| formula | symmetry | system | method | remark | result | experimental value |
|---|---|---|---|---|---|---|
| NaCl-type tin arsenide | - | - | GGA-PBEsol | - | calculated bandgap energy 0.00 eV | - |
| Mg-Y-Ni-Bi compound MgYNi2Bi2 | No. 164 | - | HSE06 hybrid DFT | - | bulk elastic modulus 84 GPa | - |
| WZ indium phosphide | - | +1% uniaxial strain along [1-100] | Vashishta (force field) | - | energy difference ΔE with respect to the unstrained lattice 0.651 meV/atom; uniaxial stress σ (positive in tension) 0.806 GPa | - |
| WGe2 | I4/mmm | -0.5% uniaxial strain along [110] | GGA-PBEsol | without LO-TO splitting | highest optical phonon frequency at Γ 269 cm-1 | - |
| barium stannate (BaSnO3) | No. 12 | on the lattice of PbSnO3 | r2SCAN+rVV10 | without LO-TO splitting | highest optical phonon frequency at Γ 688 cm-1 | BaSnO3 (cubic perovskite, Pm-3m): highest zone-centre phonon 723 cm⁻¹ (single crystal, LO3 mode, flux-grown, far-IR spectroscopy) |
| Ga4AlPAs4 | No. 160 | -2.25% biaxial strain in the (0001) plane, other dimensions held | r2SCAN meta-GGA | - | energy difference ΔE with respect to the unstrained lattice 14.36 meV/atom; average in-plane stress (σxx + σyy)/2 (tensile > 0) -4.829 GPa | - |
| Cu4Hg2SiGeS8 | No. 6 | - | r2SCAN meta-GGA | without LO-TO splitting | highest optical phonon frequency at Γ 501 cm-1 | - |
| Ti3MoGe2 (titanium molybdenum germanide) | No. 164 | - | GGA-PBEsol | - | lowest zone-centre optic mode frequency (negative when imaginary) 110.8 cm-1; phonon contribution to the basal-plane electrical resistivity at 300 K 86.89 uOhm cm; phonon contribution to the c-axis resistivity at 300 K 45.77 uOhm cm; EPC constant λ 0.715; electron mean free path λ (300 K) 2.251 nm | - |
| InGaS2 | R3m | -0.5% uniaxial strain along [0001] | rVV10 | without LO-TO splitting | highest optical phonon frequency at Γ 316 cm-1 | - |
| InGa2AlO6 (indium gallium aluminum oxide) | No. 148 | at 2.5 GPa | HSE06 hybrid DFT | - | calculated min. direct gap 4.719 eV | - |
| Y-Lu-Cd compound Y2LuCd3 | No. 164 | - | r2SCAN meta-GGA | - | crystallographic density Dx 7.487 g cm⁻³; mean nearest-neighbour (NN) spacing 3.187 angstrom; lattice parameter along the a axis 5.245 angstrom; lattice parameter c 6.423 angstrom; mean bond length at the Y site for 8-fold coordination 3.210 angstrom; mean bond length at the Lu site for 8-fold coordination 3.216 angstrom | - |
| VRhGe (vanadium rhodium germanide) | No. 216 | - | DFT-LDA | doubtful: the gap is so narrow that the bands may be inverted | hole effective mass (harmonic mean over directions) 0.424 m0 | - |
| fergusonite lanthanum niobate | - | - | r2SCAN meta-GGA | - | lowest zone-centre optic mode frequency (negative when imaginary) 92.34 cm-1; ε∞ (isotropic average) 4.412; directionally averaged long-wavelength refractive index 2.101 | refractive index 2.094 (fergusonite, single crystal, middle principal value) |
| VCoSi (vanadium cobalt silicide) | No. 216 | +2.4% biaxial strain in the (001) plane, other dimensions held | r2SCAN meta-GGA | - | energy difference ΔE with respect to the unstrained lattice 21.41 meV/atom; average in-plane stress (σxx + σyy)/2 (tensile > 0) 10.49 GPa | - |
| K2TeCl4 | No. 139 | - | SevenNet-l3i5 (machine-learned potential) | - | lowest zone-centre optic mode frequency (negative when imaginary) 49.69 cm-1 | - |
| Sr2CdO3 (strontium cadmium oxide) | No. 44 | +1.6% biaxial strain in the (001) plane | AM05 | - | energy difference ΔE with respect to the unstrained lattice 4.716 meV/atom; average in-plane stress (σxx + σyy)/2 (tensile > 0) 2.925 GPa | - |
| In2AlBAs4 | No. 38 | - | HSE06 hybrid DFT | - | calculated min. direct gap 0.234 eV | - |
| Sr3Ga2SnSi (strontium gallium tin silicide) | No. 44 | +0.75% shear strain between [001] and [100] | GGA-PBEsol | - | lowest zone-centre optic mode frequency (negative when imaginary) 57.25 cm-1 | - |
| Nb-Ta compound NbTa2 | No. 227 | - | vdW-DF3-opt2 | - | average volume per atom 18.6 Å^3/atom | - |
| RuAl2 | Pnma | - | r2SCAN meta-GGA | - | shear sound speed (polycrystalline) 3.917 km/s; θD from the mean sound velocity 540.9 K | RuAl2 (orthorhombic TiSi2 type, Fddd): Debye temperature 520 K (ceramic, from elastic constants, ultrasonic pulse echo) |
| L12 TaIr3 | No. 221 | at 2 GPa | HISS | - | average volume per atom 14.4 Å^3/atom | TaIr3 (Pm-3m) at ambient pressure: volume 14.70 Å³/atom (diffraction) |
| rock-salt strontium oxide | - | - | TPSS | - | calculated min. direct gap 3.520 eV | smallest direct gap 5.79 eV (NaCl type, single crystal, 2 K, direct gap at X point) |
| ordered Cd0.875Zn0.125Te | No. 156 | - | DD-RSH-CAM | - | calculated min. direct gap 1.839 eV | - |
| ordered Mo0.125W0.875 | No. 123 | - | PBEsol+DMFT | - | highest long-lived on-site d-electron moment in the paramagnetic (PM) phase 0.000 μB; maximum instantaneous local moment of a d shell 1.712 μB; effective mass enhancement 1.012 | - |